Within DFT (r2SCAN), polar orthorhombic (Pca21) Hf0.5Zr0.5O2 with Ti on 6.25% of the cation sites ((111) film at -1% biaxial strain, one quasi-random Hf15Zr15Ti2O64 cell) (remark: not checked against measurements) is found to have an a-axis lattice constant of 5.236 Å, a lattice constant b of 5.012 Å and a c-axis lattice constant of 5.047 Å.
When WB (Cmcm) is measured, a = 3.135, b = 8.454, c = 3.066 Å (on the paper's own axes). β-WB [Cmcm] (axes c < a < b) was studied in DFT (PBEsol), where its cell parameter a equals 3.153 Å, its lattice parameter b equals 8.445 Å and its c lattice constant equals 3.084 Å.
Within DFT (LDA), perovskite LaScO3 ((001) film at 0% biaxial strain, space group Pnma, pseudocubic axes a ≤ b) (remark: not checked against measurements) is found to have an a-axis lattice constant of 3.993 Å, a lattice parameter b of 3.993 Å, a c lattice parameter of 3.997 Å, a volume per formula unit of 63.71 Å3, a mean metal–anion–metal bridging angle between octahedra of 148.4 deg and a maximum deviation from 90° of the angles between lattice vectors of 1.2 deg.
YRhB4 [Pbam] (c < a < b setting) was studied in DFT (r2SCAN), where its cell parameter a equals 5.954 Å, its lattice parameter b equals 11.547 Å and its c lattice constant equals 3.557 Å.
polar o-Hf0.5Zr0.5O2 with 6.25% of the cations replaced by Ca and 3.12% of the O sites left vacant as compensation ((111)-oriented film at 0% biaxial strain, single Hf15Zr15Ca2O62 special quasirandom structure) was studied in DFT (LDA) (remark: not checked against measurements), where its a-axis lattice constant equals 5.196 Å, its lattice constant b equals 5.005 Å and its c-axis lattice constant equals 5.059 Å.
lanthanum-doped GaN, hexagonal BN-like polymorph with planarity enforced, 33.3% cation-site doping (+2% biaxial strain relative to the wurtzite phase's (0001) plane, one Ga32La16N48 SQS cell) was studied in DFT (r2SCAN) (remark: not checked against measurements), where its a-axis lattice constant equals 3.514 Å and its c-axis lattice constant equals 5.682 Å.
Within DFT (LDA), BaSnO3 (perovskite) (coherently strained (111) film, biaxial ε∥ = -2%, C2/c symmetry, referred to pseudocubic axes with c ≥ b ≥ a) (remark: not checked against measurements; its symmetry isn't settled) is found to have an a-axis lattice constant of 4.049 Å, a lattice parameter b of 4.049 Å, a c lattice parameter of 4.057 Å, a volume per formula unit of 66.44 Å3, a mean metal–anion–metal bridging angle between octahedra of 173.8 deg and a maximum deviation from 90° of the angles between lattice vectors of 1.4 deg.
Within DFT (LDA), (Mg, Ta)-codoped w-AlN with Mg on 8.33% and Ta on 4.17% of cation sites (stress-free, Al42Mg4Ta2N48 SQS supercell, one configuration) (remark: not checked against measurements) is found to have an a-axis lattice constant of 3.126 Å and a c-axis lattice constant of 4.966 Å.
layered hexagonal (held flat) AlN with Lu on 25% of the cation sites (stress-free, one quasi-random Al36Lu12N48 cell) was studied in r²SCAN+rVV10 (remark: not checked against measurements), where its a-axis lattice constant equals 3.432 Å and its c-axis lattice constant equals 4.378 Å.
Within DFT (LDA), Ruddlesden-Popper-type Sr3Sn2O7 (Cmc2_1 (No. 36), relaxed to zero stress, a ≤ b along the ideal RP parent axes) (remark: this method missed its lab check) is found to have an a-axis lattice constant of 4.019 Å, a lattice parameter b of 4.019 Å, a c lattice parameter of 20.409 Å and a volume per formula unit of 164.83 Å3.
zinc blende AlN doped with 25% B on the cation sites (stress-free, Al36B12N48 SQS supercell, one configuration) was studied in DFT (LDA) (remark: not checked against measurements), where its a-axis lattice constant equals 4.160 Å.
As measured, LuNiC2 (Amm2) has a = 3.451, b = 4.479, c = 5.986 Å (single crystal, 298 K, single-crystal XRD, on the paper's own axes). Within RPBE, LuNiC2 [Amm2] (remark: the lattice has imaginary phonons at 295 K in one or more functionals) is found to have a cell parameter a of 3.5184 Å, a lattice parameter b of 4.5185 Å and a c lattice constant of 6.0037 Å.